Calculated properties

formula	space group	case	method	remark	result	experiment
fluorite-type tin(IV) oxide	Fm-3m	-	DFT-r2SCAN	-	calculated band-gap energy 0.48 eV	SnO2 (P42/mnm): band gap = 3.5 eV (n-type electrode)
ordered AlP0.5As0.5	R3m	+2% biaxial strain in the (0001) plane, other dimensions held	DFT-PBEsol	-	static dielectric constant κ 11.4	-
VNbO4	Cmmm	-3% uniaxial strain along [100], other dimensions held	DFT-PBEsol	-	mean nearest-neighbour (NN) spacing 1.946 angstrom; minimum first-shell coordination distance d_min of Nb 1.948 angstrom; maximum first-shell Nb–neighbour separation r_max 2.006 angstrom	-
RbZn4As3	P4/mmm	+0.75% biaxial strain in the (001) plane	DFT (LDA)	-	calculated band-gap energy 0.00 eV	unstrained RbZn4As3 (P4/mmm): band gap = 0.58 eV (polycrystal, Arrhenius fit of intrinsic resistivity above 595 K)
In4SSeTe4	C2/m	-	DFT-r2SCAN	doubtful: it includes the strain energy of another functional's geometry	ΔEf -0.40 eV atom⁻¹	-
Y2NiIn8	P4/mmm	-	DFT-PBE	-	atomic volume 23.6 A^3/atom	-
B3PAs2	Imm2	+1.6% biaxial strain in the (100) plane	rev-vdW-DF2	-	atomic volume 13.6 A^3/atom	-
ordered MoS0.75Se1.25	P3m1	+1.6% biaxial strain in the (0001) plane, other dimensions held	PBE+D3(BJ)	-	mean nearest-neighbour (NN) spacing 2.477 angstrom; minimum first-shell coordination distance d_min of Mo 2.421 angstrom; maximum first-shell Mo–neighbour separation r_max 2.537 angstrom	-
GeSiN2O	Cm	-	DFT-PBE	-	calculated band-gap energy 3.59 eV	-
PbFCl	F-43m	-	PET-OMAD-S (machine-learned potential)	without LO-TO splitting	highest Γ-point phonon frequency 196 cm⁻¹	-
Bi2ScAlO6	R3	-	SevenNet-l3i5 (machine-learned potential)	-	bulk modulus 107 GPa	-
Ag2Bi	P6/mmm	-	DFT (LDA)	doubtful	electronic density of states near the Fermi level (within about 0.2 eV) 0.418 states/eV per atom	-
indium(II) telluride	R3m	-	DFT-PBE	doubtful: it includes the strain energy of another functional's geometry	ΔEf -0.33 eV atom⁻¹	InTe (I4/mcm): formation enthalpy = -17.2 kcal/mol (298 K)
PdAu4Cu3Sn4	C2/m	+0.8% uniaxial strain along [010]	DFT-PBE	-	atomic volume 19.0 A^3/atom	-
AlInO3	R3c	+0.8% biaxial strain in the (0001) plane	AM05	doubtful	reciprocal of the direction-averaged inverse hole effective mass 3.324 m_0	-
In6P5As	P3m1	-	PBE+D3	-	atomic volume 26.6 A^3/atom	-
molybdenum	Fm-3m	-	DFT-PBE	-	electronic density of states near the Fermi level (within about 0.2 eV) 1.289 states/eV per atom; ⟨vF⟩ 5.288 10⁵ m/s	-
ordered Mg0.75Cd0.25O	Pm-3m	+1% biaxial strain in the (110) plane	PET-OMAD-S (machine-learned potential)	-	strain energy 2.037 meV/atom; direction-averaged in-plane stress σip (positive for tension) 3.027 GPa	-
stishovite (SiO2)	P42/mnm	+2.4% uniaxial strain along [110]	DFT-PBE	-	atomic volume 8.2 A^3/atom	unstrained SiO2 (P42/mnm): volume = 7.75 Å³/atom (diffraction)
Sc3InAl2N6	C2	-	DFT-r2SCAN	-	minimum first-shell coordination distance d_min of Al 2.074 angstrom; maximum first-shell Al–neighbour separation r_max 2.145 angstrom	-
Pd5Mg3	Pbam	on the lattice of Pd5In3	PW91	-	electronic density of states near the Fermi level (within about 0.4 eV) 0.346 states/eV per atom	-
Li2PbO2	P212121	-	DFT-PBEsol	-	min. optical phonon freq. at Γ (imag. as negative) 36.54 cm⁻¹	-
ordered PbS0.5Se0.5	P4/mmm	-	WC	doubtful: it includes the strain energy of another functional's geometry	total-energy difference E − E_C2/m 6.54 meV/atom	-
ZnPbO2	P4mm	+1% uniaxial strain along [100]	rev-vdW-DF2	-	atomic volume 16.4 A^3/atom	-
Pb3Zr2Te7	I4/mmm	-	DFT-PBEsol	-	electronic density of states near the Fermi level (within about 0.4 eV) 0.405 states/eV per atom	-
β-TaRu	-	-	DFT-PBE	without LO-TO splitting	highest Γ-point phonon frequency 138 cm⁻¹	-
Sr2InVO6	Fm-3m	+0.75% shear strain between [110] and [001]	DFT-r2SCAN	doubtful	average electron effective mass 2.30 m_0	-
ordered Zr0.75Ti0.25O2	I-42m	on the lattice of HfZr3O8	DFT-PBE	-	mean nearest-neighbour (NN) spacing 1.999 angstrom; average of the 4 shortest interatomic distances from the Ti site 1.867 angstrom	-
ordered ZnS0.5Se0.5	Cm	+1% biaxial strain in the (100) plane, other dimensions held	DFT-PBEsol	-	reciprocal of the direction-averaged inverse hole effective mass 0.283 m_0; strain energy 2.173 meV/atom; direction-averaged in-plane stress σip (positive for tension) 1.646 GPa	-
Cd2SSe	P3m1	-	DFT-PBEsol	-	atomic volume 26.5 A^3/atom	-
AlTaO4	C2/c	+1.5% biaxial strain in the (001) plane	rev-vdW-DF2	-	calculated smallest direct gap 3.401 eV	-
VNbSe4	P-6m2	-1.6% biaxial strain in the (0001) plane	PBE+D3(BJ)	-	atomic volume 19.7 A^3/atom	-